Computed values

B2 MgAg in Pm-3m / BEEF-vdW / ΔH_f: -0.22 eV per atom [lab value: formation enthalpy -37.6 kJ/mol (B2)]
layered lithium cobalt oxide / r2SCANh (remark: without LO-TO splitting) / ω_max(Γ): 627 cm^-1 [lab value: highest zone-centre phonon 595 cm⁻¹ (rhombohedral layered, Raman spectroscopy)]
Mn15Si26 in I-42d / PBE+D3 / magnetization M: 0.00 Bohr magnetons per atom
half-Heusler LaPdBi / r2SCAN0 / second-order elastic constant C33: 142 GPa / second-order elastic constant C44: 34.3 GPa / second-order elastic constant C66: 34.3 GPa
GdFeO3 in Pnma / optB88-vdW / aggregate shear modulus: 71.5 GPa / isotropic Young's modulus: 189 GPa / ν (polycrystalline): 0.318 / second-order elastic constant C11: 260 GPa / second-order elastic constant C12: 141 GPa / second-order elastic constant C13: 131 GPa
LiBaB9O15 in R-3c / B3LYP / volume per atom: 11.8 Å³ per atom [lab value: volume 11.37 Å³/atom (293 K, diffraction)]
BaCu2GeS4 in P3121, on the r2SCAN structure / B3LYP / calculated direct gap E_g^dir: 2.65 eV [lab value: band gap 2.49 eV (UV-vis diffuse reflectance)]
Ba2BiInSe5 in Cmc2_1 / vdW-DF3-opt2 / volume per atom: 30.2 Å³ per atom [lab value: volume 30.29 Å³/atom (293 K, diffraction)]
AlB2-type chromium diboride / BLYP / aggregate shear modulus: 163 GPa / isotropic Young's modulus: 393 GPa / ν (polycrystalline): 0.210 / second-order elastic constant C11: 558 GPa / second-order elastic constant C12: 120 GPa / second-order elastic constant C13: 82.4 GPa [lab value: shear modulus 175 GPa (single crystal, 300 K, rectangular parallelepiped resonance), Young's modulus 540 GPa, Poisson's ratio 0.206 (single crystal, 300 K, rectangular parallelepiped resonance), C11 583.7 GPa (single crystal, 300 K, rectangular parallelepiped resonance), C12 117.3 GPa (single crystal, 300 K, rectangular parallelepiped resonance), C13 119.7 GPa (single crystal, 300 K, rectangular parallelepiped resonance)]
MnPd in Pm-3m / optB86b-vdW / spin moment at the Mn site: 3.71 μ_B [lab value: MnPd (CuAuI type, P4/mmm): ordered moment 4.4 μB (for Mn, 298 K, neutron diffraction)]
rock salt scandium nitride in Fm-3m / PET-OMATPES (a learned potential that was trained on r2SCAN), at its own relaxed structure and not DFT's / ΔH_f: -2.16 eV per atom [lab value: formation enthalpy -75 kcal/mol (298 K)]
RhGa3 in P4_2/mnm / BEEF-vdW, with its ensemble's spread / ΔH_f: -0.38 eV per atom [lab value: formation enthalpy -179.6 kJ/mol (powder, high-temperature direct synthesis calorimetry)]